1. sinoite (N₂OSi₂), Se-on-N substitution (Se_N), 1 of 12 replaced: DFT (PBE) a-axis length 9.208 Å, b 5.537 Å, cell parameter along the c axis 4.950 Å, mean dopant–neighbour distance over the 3 closest atoms 2.346 Å, relative change in volume per atom 3.409 %
2. AlHf₃N₂ScZr (space group P3m1): PBE+rVV10L D(E) averaged from about 0.4 eV below to about 0.4 eV above E_F 0.647 states/eV per atom
3. CdZrO3 (space group R32): DFT (PBEsol) a-axis length 5.582 Å, cell parameter along the c axis 14.70 Å, crystal density 6.321 g/cm³, nearest-neighbor distance averaged over all atoms 2.121 Å, mean Zr–neighbor distance (6 nearest neighbors) 2.112 Å
4. B1 IK, neutral K-site vacancy (V_K), K-rich environment, 32 atoms per supercell: DFT (PBEsol) ΔE_f 4.29 eV
5. Cl₆FeRu (space group P-31m), neutral H at an interstitial site (Hᵢ), 24-atom host supercell: vdW-DF-cx D(E) averaged from about 0.4 eV below to about 0.4 eV above E_F 0.673 states/eV per atom, spin polarisation near the Fermi level -0.57 %, total spin magnetic moment of the cell 12.85 Bohr magnetons, largest on-site spin moment 3.608 Bohr magnetons
6. Ag₃Ir (space group Pm-3m): DFT (PBE) crystal density 12.78 g/cm³, nearest-neighbor distance averaged over all atoms 2.873 Å, a-axis length 4.062 Å, mean Ir–neighbor distance (12 nearest neighbors) 2.873 Å, mean Ag–neighbor distance (12 nearest neighbors) 2.873 Å
7. CNTi₂ (space group R-3m), neutral N-site vacancy (V_N), 32-atom host supercell: DFT (PBEsol) D(E) averaged from about 0.4 eV below to about 0.4 eV above E_F 0.324 states/eV per atom
8. wurtzite AlSb(11-20) slab, 4.4 Å thick layer: r2SCAN meta-GGA nearest-neighbor distance averaged over all atoms 2.618 Å, slab thickness between the outermost nuclei 2.682 Å, minimum interatomic distance 2.618 Å
9. alpha-O₃Ti₂: MACE-MPA-0 (machine-learned potential) average volume per atom 10.6 A^3/atom [experiment: volume = 10.44 Å³/atom (diffraction)]
10. Mo₄ReS₁₀ (space group Cm), sheet, 2L: vdW-DF-cx D(E) averaged from about 0.2 eV below to about 0.2 eV above E_F 0.375 states/eV per atom
11. In2Ga4As3P3 (space group Cm): DFT (PBEsol) E_f -0.28 eV/atom
12. SnSTe (space group P3m1), sheet, 2 layers: vdW-DF-cx D(E) averaged from about 0.2 eV below to about 0.2 eV above E_F 0.364 states/eV per atom
13. Cu, (001) film, roughly 7 Å in thickness, outermost Cu sites occupied by Sb: WC theoretical VBM–CBM gap 0.00 eV
14. GeO₄Ti(100) slab (space group Imm2), 5.6 Å thick layer: DFT (PBEsol) nearest-neighbor distance averaged over all atoms 1.761 Å, slab thickness between the outermost nuclei 4.929 Å, minimum interatomic distance 1.738 Å
15. NiSn₂Zn(10-10) slab (space group P-3m1), 14.4 Å thick layer: DFT (PBEsol) D(E) averaged from about 0.2 eV below to about 0.2 eV above E_F 0.438 states/eV per atom
16. β-cristobalite O₂Si (space group I-42d), Ga-on-Si substitution (Ga_Si), +1% biaxial strain in the (001) plane, 1/8 doping: DFT (PBE) total spin magnetic moment of the cell 1 Bohr magnetons, largest on-site spin moment 0.122 Bohr magnetons
17. PbS₂Sn, (110) film, film thickness ~12 Å, {100}-oriented with respect to the parent cubic axes: rev-vdW-DF2 IP 4.34 eV
18. AlGa₄Sb₅ (space group Cm): r2SCAN+D3(BJ) theoretical VBM–CBM gap 0.50 eV [experiment: Al0.2Ga0.8Sb (alloy, F-43m): band gap = 0.94 eV (300 K, cast ingot, p-type 8.6e17 to 2.8e18 cm-3, optical)]
19. FeB-type HfSi(001) slab, 13.0 Å thick layer: WC D(E) averaged from about 0.2 eV below to about 0.2 eV above E_F 0.598 states/eV per atom
20. Co₃O₆Pd₂Pt(100) slab (space group C2/m), 4.9 Å thick layer: r2SCAN meta-GGA (remark: doubtful: it includes the strain energy of another functional's geometry) γ_surf 2.06 J/m2
21. cristobalite-like GeSe2 (space group I-42d), (110) surface, 14.3 Å film: r2SCAN meta-GGA EA 4.72 eV
22. Pt₂Si₃(0001) slab (space group P6₃/mmc), 18.1 Å thick layer: DFT (PBE) electron work function 4.32 eV
23. Ru2GeSi (space group P4/mmm): DFT (PBEsol) E_f -0.50 eV/atom
24. Ga2AlAs3, (11-20) film, about 8 Å thick ({110} on the underlying cubic axes), with N for the outermost As: DFT (PBEsol) nearest-neighbor distance averaged over all atoms 1.967 Å, out-of-plane distance between the outermost atoms 4.933 Å, first-neighbor distance from a substitutional site to the film's host atoms 1.742 Å